DFT results

According to HSE06, Sn substituting for In in Sc3AuIn2 (P4/mmm) (1 in 8) has an electronic DOS in a window of about ±0.4 eV centered on the Fermi energy of 0.584 states/eV per atom.

According to r2SCAN, a neutral scandium vacancy (site 1 of 3) in Ga2InSc3N6 (Amm2) (24-atom supercell, elemental reference states) has a formation energy E_f of 9.7 eV.

According to HSE06, Rh5Ta4Mg (P4/mmm) has a computed electronic band gap of 0.0 eV.

According to HSE06, a neutral Ca vacancy (site 1 of 2) in Ca8As5P (I-4) (28-atom cell, from the pure elements) (remark: doubtful: it includes the strain energy of another functional's geometry) has a formation energy E_f of 2.4 eV.

According to LDA, a 2D sheet of Sn5Mg3O8 (Cmm2) (1 ML) (remark: doubtful) has a valence band maximum below the vacuum level of 4.9 eV.

According to PET-MAD-S 1.6 (machine-learned potential), Al4SbTe3 (I4/mmm) has an atomic volume of 24 Å³/atom.

At the PET-OMat-S (machine-learned potential) level, neutral interstitial rubidium in MnRb2I6 (Fm-3m) (36-atom supercell, elemental reference states) shows a formation energy E_f of -2.0 eV.

According to LDA, neutral antisite aluminum on the cobalt sublattice in Al3Co (P42/mnm) (32-atom cell, Al-rich growth conditions) (remark: doubtful: it includes the strain energy of another functional's geometry) has a formation energy E_f of 1.7 eV.

According to HSE06, Co2BaS3 (Cmcm) has an electronic DOS in a window of about ±0.4 eV centered on the Fermi energy of 0.031 states/eV per atom, a DOS spin polarization near EF of -50.38 % and a largest atomic spin magnetic moment of 2.415 μ_B.

At the LDA level, ZnMg2O3(010) (Ama2) (11.9 Å thick) shows a conduction band minimum below the vacuum level of 3.8 eV.

According to HSE06, hafnium replacing silver in AgTi2 (I4/mmm) (substituted fraction x = 1/9) has a substitution energy of 1.1 eV.

At the r2SCAN level, Pb substituting for As in SrPd2SnAs (Cmme) (1 in 6) shows an electronic DOS in a window of about ±0.4 eV centered on the Fermi energy of 0.464 states/eV per atom.

At the r2SCAN level, neutral antisite thorium on the barium sublattice in ThBaP2O8 (C2/c) (48-atom supercell, elemental reference states) shows a formation energy E_f of 5.1 eV.

At the PET-OMat-S (machine-learned potential) level, a neutral aluminum vacancy (next to 12 Al, 1 Fe and 1 La) in Al11FeLa (P-1) (26-atom supercell, elemental reference states) shows a formation energy E_f of 0.9 eV.

At the LDA+U level, MnSb2O6(11-20) (P-31m) (7.8 Å thick) (remark: doubtful: it includes the strain energy of another functional's geometry) shows a surface energy γ of 1.6 J/m2.

At the TASK level, a thin film exposing the (11-20) face of HfYP2 (roughly 8 angstroms thick, using the ordered phase's crystallographic axes, outermost yttrium atoms replaced by lutetium) shows an E_vac − EF of 3.3 eV.

At the LDA level, neutral antisite yttrium on the palladium sublattice in Ga2PdY (Cmcm) (32-atom simulation cell) shows an electronic DOS in a window of about ±0.4 eV centered on the Fermi energy of 0.457 states/eV per atom.

At the r²SCAN+rVV10 level, Al6Co5Fe(010) (Cmmm) (18.0 Å thick) shows a surface energy γ of 2.9 J/m2.

At the MS-PBEl level, the neutral hydrogen interstitial in Sn5AgSr2 (I4mm) (32-atom simulation cell) shows an electronic DOS in a window of about ±0.4 eV centered on the Fermi energy of 0.387 states/eV per atom.

At the OFR2 level, CuPdHf (P4/mmm) (remark: doubtful: it includes the strain energy of another functional's geometry) shows an E_f of -0.5 eV atom⁻¹.

According to r²SCAN+rVV10, the (11-20) surface of MgCdZn2Te4 (P3m1) (6.6 Å film) has a computed lowest direct band-gap energy E_dir of 2.587 eV.

At the PET-OMat-S (machine-learned potential) level, Ru2OsFeK4O12 (R3m) shows a VRH shear modulus G of 79.65 GPa, an aggregate Young's modulus Y (VRH) of 200.4 GPa, a highest Γ-point phonon frequency of the simulation cell of 763.2 cm-1, a mixing enthalpy with respect to R-3m K2FeRuO6 and R-3m K2OsRuO6 of -72.42 meV/atom, a ν_VRH of 0.258 and an isotropic aggregate VP of 6.714 km s⁻¹.

At the AM05 level, a neutral silicon vacancy (site 3 of 4) in Sn2Si4C3Ge3 (Pm) (24-atom supercell, elemental reference states) (remark: doubtful: it includes the strain energy of another functional's geometry) shows a formation energy E_f of 0.0 eV.

Experiment gives CrB2 (P6/mmm) an ordered moment of 0.5 μB (hexagonal C32 (AlB2-type), single crystal, for Cr, neutron scattering). At the HSE12s level, AlB2-type CrB2 shows an electronic DOS in a window of about ±0.4 eV centered on the Fermi energy of 0.175 states/eV per atom, a DOS spin polarization near EF of 7.95 % and a largest atomic spin magnetic moment of 2.593 μ_B.

At the r²SCAN+SOC level, a neutral silicon vacancy (4-fold site) in InPt4La2Si3 (P-4m2) (30-atom simulation cell) shows an electronic DOS in a window of about ±0.4 eV centered on the Fermi energy of 0.540 states/eV per atom.

At the HSE06 level, AgAuZrHf(110) (P4mm) (9.8 Å thick) shows a computed electronic band gap of 0.0 eV.

According to PBEsol+DMFT, CaV2O5 (Pmmn) (remark: not the ground state) has a largest paramagnetic-state d-shell local moment at long times of 0.997 μ_B and a largest instantaneous d-shell moment m_inst of 1.579 μ_B.

At the HSE12s level, HfYSb(001) (P4/nmm) (8.1 Å thick) (remark: doubtful) shows an electronic DOS in a window of about ±0.2 eV centered on the Fermi energy of 0.504 states/eV per atom.

At the HISS level, Sn substituting for Ga in Sc4Au2CuGa (R-3m) (1 in 4) shows an electronic DOS in a window of about ±0.4 eV centered on the Fermi energy of 0.449 states/eV per atom.

At the r2SCAN level, MoGeSi (Fmm2) shows a computed electronic band gap of 0.0 eV.

According to HSE06, Sn3AuLi2Sr3 (R32) has an electronic DOS in a window of about ±0.4 eV centered on the Fermi energy of 0.222 states/eV per atom.

According to GW (G₀W₀@r²SCAN), TiAl4O8 (C2/m) has a computed widest band gap in the vicinity of the Fermi level of 5.056 eV and a computed HOMO-LUMO gap of 5.056 eV.